First-principles data

- Sc6OsTe2 (P-62m), I substitutional on Te, substituted fraction x = 1/6: SG4 near-Fermi-level density of states (DOS, window half-width ≈ 0.4 eV) 0.929 states/eV per atom
- MgLaY (I4mm): PET-MAD-S 1.6 (machine-learned potential) volume per atom 31.7 Å^3/atom
- TiMo2S3Se3 (Cm), sheet, 1 layer: r2SCAN+rVV10 (remark: doubtful) electron affinity 5.64 eV
- Hf4CN (I-4m2): vdW-DF-cx near-Fermi-level density of states (DOS, window half-width ≈ 0.4 eV) 0.461 states/eV per atom
- chalcopyrite AgAlS2, Na substitutional on Al, with 10% sodium: RS-DDH (remark: doubtful: the k-mesh, or the interpolation on it, may be too coarse) computed largest energy gap near the Fermi level 2.769 eV, computed highest occupied to lowest unoccupied eigenvalue gap 0.325 eV [experiment: AgAlS2 (I-42d): band gap = 3.19 eV (the energy of the direct band-edge exciton, at 300 K, by thermoreflectance spectroscopy, on a single crystal)]
- Sc5Ga2Te (Fmmm), Si substitutional on Ga, substituted fraction x = 1/8: GGA-PBEsol substitution energy -0.58 eV
- Ti2NAs (R3m), (11-20)-oriented surface, 6.3 Å thick layer: DFT-LDA near-Fermi-level density of states (DOS, window half-width ≈ 0.2 eV) 0.603 states/eV per atom
- AgCu3 (P4/mmm), (110)-oriented surface, 5.7 Å thick layer: r²SCAN γ_surf 1.40 J m-2
- AuCuNi3Sn2 (Cm), (010)-oriented surface, 7.8 Å thick layer: r²SCAN average nearest-neighbour interatomic distance 2.451 Å, height difference between the highest and lowest nuclei in the film 6.201 Å, min. internuclear distance 2.364 Å
- TaS2 (R-3m), In substitutional on Ta, substituted fraction x = 1/8: BEEF-vdW near-Fermi-level density of states (DOS, window half-width ≈ 0.4 eV) 0.426 states/eV per atom
- Y4SnTe4 (C2/m), (010)-oriented surface, 4.3 Å thick layer: GGA-PBEsol ionization potential (IP) 4.53 eV
- Ta3V2C5 (C2/m), (100)-oriented surface, 17.7 Å thick layer: SOGGA work function 4.21 eV